crystal & symmetry & system & functional & remark & result & experimental value \\
\hline
indium tellurate & P321, #150 & - & r²SCAN & - & maximum thickness-shear-mode (TSM) coupling coefficient k² 0.4 %; thin-film piezo coefficient e31f (max.) 0.30 C/m2; max. energy harvesting FoM 0.9 GPa & - \\
ErAgS$_{2}$ & I4$_{1}$md, #109 & electrons in the conduction band & HSE06 & - & maximum power factor per unit relaxation time (PF/τ) at 300 K 8.9 ×10¹⁰ W/(m K² s); maximum power factor per unit relaxation time (PF/τ) at 600 K 26 ×10¹⁰ W/(m K² s); maximum power factor per unit relaxation time (PF/τ) at 900 K 46 ×10¹⁰ W/(m K² s) & - \\
SrFe(PO$_{4}$)F$_{2}$ & P2$_{1}$/c, #14 & at T = 300 K & r²SCAN+U & - & median speed of heat-carrying phonons along the lowest-κ direction 1.7 km/s; median τ of heat-carrying phonons along the direction of lowest κ 3.0 ps & - \\
CsCd(NO2)3 & R3 & - & r²SCAN & signs depend on the cell's orientation & d33 coefficient for second-harmonic generation -6.23 pm/V; d31 coefficient for second-harmonic generation -2.02 pm/V; d11 coefficient for second-harmonic generation 0.52 pm/V; d22 coefficient for second-harmonic generation -0.38 pm/V & - \\
Sr$_{3}$CuIrO$_{6}$ & C2/c, #15 & - & r²SCAN & - & Sr-projected ⟨ω$_{ph}$⟩ 144 cm^-1; Cu-projected ⟨ω$_{ph}$⟩ 201 cm^-1; Ir-projected ⟨ω$_{ph}$⟩ 190 cm^-1; O-projected ⟨ω$_{ph}$⟩ 392 cm^-1 & - \\
M-dysprosium tantalate & - & - & HSE06 & - & electronic dielectric constant 4.10; refractive index 2.03; Δn 0.109; reflectance R (hν < E$_{g}$) 0.115; optical polarizability 8.90 Å³ per formula unit & DyTaO4 (M'-type fergusonite, P2/a, P2/c): electronic permittivity = 4.66 (ceramic, 300 K, infrared reflectivity fit) \\
AgAlSiSe$_{4}$ & I-4, #82 & - & r²SCAN and r²SCAN+rVV10 & - & highest infrared-active longitudinal optical mode frequency 447 cm^-1 & - \\
tetragonal SrTiO3 & I4/mcm & electrons & r²SCAN + spin-orbit coupling & - & Seebeck coefficient α for a doping density of 1e+18/cm³ at 600 K -712 μV/K; Seebeck coefficient α for a doping density of 1e+19/cm³ at 600 K -513 μV/K; Seebeck coefficient α for a doping density of 1e+20/cm³ at 600 K -318 μV/K; Seebeck coefficient α for a doping density of 1e+21/cm³ at 600 K -139 μV/K & - \\
cesium hexafluorozirconate & P-3m1, #164 & - & HSE06 & - & electronic dielectric constant 2.20; refractive index 1.48; Δn 0.023; reflectance R (hν < E$_{g}$) 0.038; optical polarizability 12.0 Å³ per formula unit & - \\
KY$_{2}$CuS$_{4}$ & Cmcm, #63 & at T = 600 K & r²SCAN & - & lattice thermal conductivity (k$_{L}$) 1.5 W m⁻¹ K⁻¹; isotopically pure κ$_{ph}$ 1.5 W m⁻¹ K⁻¹; lattice thermal conductivity κ$_{L}$ for 100 nm grains 1.2 W m⁻¹ K⁻¹; lattice thermal diffusivity α$_{L}$ 0.85 mm²/s; ρc_v 1.79 MJ/(m³ K); specific-heat-weighted anharmonic phonon linewidth in percent of frequency 5.2 & - \\
chromium oxyhydroxide & Pmn2$_{1}$, #31 & at T = 600 K & r²SCAN+U & - & grain-interior phonon thermal conductivity parallel to a at 100 nm grain size 17 W m⁻¹ K⁻¹; lattice contribution to the thermal conductivity along b within one grain of size 100 nm 11 W m⁻¹ K⁻¹; intragranular κ$_{lat}$ along the c axis (grain size 100 nm) 13 W m⁻¹ K⁻¹ & - \\
Ba$_{2}$LaInS$_{5}$ & Cmc2$_{1}$, #36 & at T = 300 K & r²SCAN+rVV10 & - & frequency at 50% cumulative lattice thermal conductivity 47 cm^-1; frequency at 90% cumulative lattice thermal conductivity 111 cm^-1 & - \\
AgMnInTe3 & Cm & - & r²SCAN+rVV10 and PBEsol+U & - & largest longitudinal component of the piezoelectric stress tensor in any direction 0.14 C/m2; maximum longitudinal piezoelectric strain constant 3.8 pC/N; maximum shear piezoelectric charge constant 5.0 pC/N; magnitude of the hydrostatic piezoelectric strain constant 0.7 pC/N; maximum longitudinal piezoelectric voltage coefficient g$_{33}$* 36.1 mV m/N; largest squared thickness coupling factor 0.3 % & - \\
Al5O6(BO3) & Cmc21 & - & r²SCAN & - & Al RMS displacement per axis at 298 K 0.061 Å; B RMS displacement per axis at 298 K 0.066 Å; O RMS displacement per axis at 298 K 0.074 Å & - \\
FeIn(BO3)2 & R-3 & at 600 K & r²SCAN+U & - & grain-interior phonon thermal conductivity parallel to a at 100 nm grain size 5.3 W m⁻¹ K⁻¹; lattice contribution to the thermal conductivity along b within one grain of size 100 nm 5.3 W m⁻¹ K⁻¹; intragranular κ$_{lat}$ along the c axis (grain size 100 nm) 3.8 W m⁻¹ K⁻¹ & - \\
Nb$_{4}$SiTe$_{4}$ & Pbam, #55 & at T = 300 K & r²SCAN+rVV10 & - & cubic force at classical thermal amplitudes (% of harmonic) 15; percentage contribution of four-phonon processes to the scattering of heat-carrying phonons 4; wave-like tunneling share of κ$_{L}$ in percent 1 & - \\
KMoO$_{3}$(IO$_{3}$) & P2$_{1}$/c, #14 & K 2p core-level photoemission, reference: potassium, in space group 229 & r²SCAN & - & BE relative to the VBM 290.53 eV; shift in binding energy -4.07 eV; initial-state component of the XPS chemical shift -5.68 eV; final-state relaxation component of ΔBE 1.61 eV & - \\
Y$_{6}$UO$_{12}$ & R-3, #148 & electrons in the conduction band & r²SCAN + spin-orbit coupling & The electrons are so heavy that they may hop rather than move in bands, which the calculation assumes & Seebeck coefficient α for a doping density of 1e+18/cm³ at 300 K -754 μV/K; Seebeck coefficient α for a doping density of 1e+19/cm³ at 300 K -556 μV/K; Seebeck coefficient α for a doping density of 1e+20/cm³ at 300 K -356 μV/K; Seebeck coefficient α for a doping density of 1e+21/cm³ at 300 K -148 μV/K & - \\
Ba$_{2}$YS$_{3}$ & C2/m, #12 & at T = 300 K & r²SCAN+rVV10 & - & phonon frequency at 50% of cumulative κ$_{lat}$ (grain size 100 nm) 58 cm^-1; phonon frequency at 90% of cumulative κ$_{lat}$ (grain size 100 nm) 97 cm^-1 & - \\
K$_{4}$BeP$_{2}$ & R-3m, #166 & electrons in the conduction band & r²SCAN + spin-orbit coupling & - & Seebeck coefficient α for a doping density of 1e+18/cm³ at 300 K -352 μV/K; Seebeck coefficient α for a doping density of 1e+19/cm³ at 300 K -167 μV/K; Seebeck coefficient α for a doping density of 1e+20/cm³ at 300 K -47 μV/K & - \\
LaSe2 & P4/nmm & - & r²SCAN + spin-orbit coupling & The undoped crystal's own electrons and holes change the coefficient by 10 μV/K or more up to 10²⁰ per cm³ at 300 K, up to 10²¹ at 600 K and up to 10²¹ at 900 K, and the second set's often at heavier doping and lower temperature too. Those values hang on the overlap, and on giving electrons and holes the same relaxation time. r2SCAN can close a real gap & 300 K intrinsic carrier concentration 3.3e+21 cm⁻³; 600 K intrinsic carrier concentration 3.3e+21 cm⁻³; 900 K intrinsic carrier concentration 3.4e+21 cm⁻³ & - \\
BaFeIrO$_{6}$ & P312, #149 & - & r²SCAN+U & without LO-TO splitting & highest-frequency Γ mode without LO–TO splitting 701 cm^-1 & - \\
K$_{2}$PtSe$_{2}$ & Immm, #71 & - & r²SCAN+rVV10 and r²SCAN & - & band center of the strongest IR absorption 217 cm^-1; integrated intensity of the strongest infrared absorption band 140 km/mol; IR intensity summed over all modes 423 km/mol; highest infrared-active longitudinal optical mode frequency 233 cm^-1 & - \\
MgFe$_{3}$Cr$_{8}$O$_{16}$ & P-4m2, #115 & at T = 300 K & r²SCAN+U & - & frequency at 50% cumulative lattice thermal conductivity 65 cm^-1; frequency at 90% cumulative lattice thermal conductivity 193 cm^-1 & - \\
Sr$_{2}$ZnAs$_{2}$ & Cmc2$_{1}$, #36 & p-type carriers & r²SCAN + spin-orbit coupling & The undoped crystal's own electrons and holes change the coefficient by 10 μV/K or more up to 10¹⁸ per cm³ at 900 K, and the second set's often at heavier doping and lower temperature too. Those values hang on the gap, and on giving electrons and holes the same relaxation time. r2SCAN usually makes a gap too narrow. HSE06 gives these bands a gap of 1.12 eV & Seebeck coefficient α for a doping density of 1e+18/cm³ at 600 K 521 μV/K; Seebeck coefficient α for a doping density of 1e+19/cm³ at 600 K 328 μV/K; Seebeck coefficient α for a doping density of 1e+20/cm³ at 600 K 164 μV/K; Seebeck coefficient α for a doping density of 1e+21/cm³ at 600 K 67 μV/K & - \\
Ag$_{3}$Sb & Pmm2, #25 & - & PBEsol + spin-orbit coupling & - & ħΩ_p 6.3 eV; root mean square electron velocity on the Fermi surface 1.01 ×10⁶ m/s; sum of the spin-up and spin-down DOS at the Fermi energy 0.28 per eV per atom; electron-phonon coupling parameter λ$_{ep}$ 0.62; electron–phonon transport coupling constant λ$_{tr}$ 0.64; phonon energy ħω where cumulative λ$_{tr}$(ω) reaches λ$_{tr}$/2 6.4 meV & - \\
Ga$_{7}$BN$_{8}$ & Cm, #8 & - & r²SCAN & - & elastic modulus c$_{11}$ 439 GPa; elastic modulus c$_{12}$ 101 GPa; elastic modulus c$_{13}$ 103 GPa; elastic modulus c$_{22}$ 382 GPa; elastic modulus c$_{23}$ 136 GPa; elastic modulus c$_{33}$ 388 GPa & - \\
Ag$_{2}$Ga$_{2}$Te$_{3}$Se & C2, #5 & - & r²SCAN + spin-orbit coupling & The undoped crystal's own electrons and holes change the coefficient by 10 μV/K or more up to 10¹⁸ per cm³ at 900 K, and the second set's often at heavier doping and lower temperature too. Those values hang on the gap, and on giving electrons and holes the same relaxation time. r2SCAN usually makes a gap too narrow. HSE06 gives these bands a gap of 1.11 eV & Seebeck coefficient at zero doping and T = 600 K -384 μV/K; Seebeck coefficient at zero doping and T = 900 K -264 μV/K & - \\
CdMn$_{7}$O$_{12}$ & Im-3, #204 & - & r²SCAN+U & - & Cd RMS displacement per axis at 298 K 0.114 Å; Mn RMS displacement per axis at 298 K 0.075 Å; O RMS displacement per axis at 298 K 0.096 Å & - \\
Y3Cu4Si4 & Immm & - & r²SCAN & - & rms vibrational amplitude of Y in the a direction at 298 K 0.066 Å; b-axis RMS displacement of Y at 298 K 0.076 Å; rms thermal displacement of Y atoms parallel to c at 298 K 0.065 Å; rms vibrational amplitude of Cu in the a direction at 298 K 0.092 Å; b-axis RMS displacement of Cu at 298 K 0.082 Å; rms thermal displacement of Cu atoms parallel to c at 298 K 0.101 Å & - \\
ZrV$_{2}$Se$_{4}$ & Cm, #8 & at T = 300 K & r²SCAN & - & grain-interior phonon thermal conductivity parallel to a at 100 nm grain size 2.9 W m⁻¹ K⁻¹; lattice contribution to the thermal conductivity along b within one grain of size 100 nm 4.5 W m⁻¹ K⁻¹; intragranular κ$_{lat}$ along the c axis (grain size 100 nm) 2.7 W m⁻¹ K⁻¹ & - \\
Pr$_{4}$NS$_{3}$Cl$_{3}$ & P6$_{3}$mc, #186 & - & r²SCAN & - & electronic dielectric constant 5.28; ionic dielectric constant 9.47; refractive index 2.30; Δn 0.100; reflectance R (hν < E$_{g}$) 0.155; optical polarizability 37.3 Å³ per formula unit & - \\